DFT results

RS-DDH run on orthorhombic gallium tantalate (GaTaO4) (space group Cmmm) finished: calculated band gap = 4.04 eV [experiment: GaTaO4 (P2/c): band gap = 4.61 eV (powder, diffuse reflectance)]